Simulation summary

With r2SCAN+rVV10, we obtain for InSb2Se3S3 (P-31m) a density ρ of 5.17 g/cm^3, a formation energy with respect to competing phases of 95 meV/atom, an atomization energy per atom of 3.14 eV atom⁻¹ and a total density of states (TDOS) at EF of 0.45 per eV per atom.
With r²SCAN, we obtain for cubic double perovskite OsBa2NaO6 a volume of 14.2 Å3/atom. As measured, it has a volume of 14.23 Å³/atom (diffraction).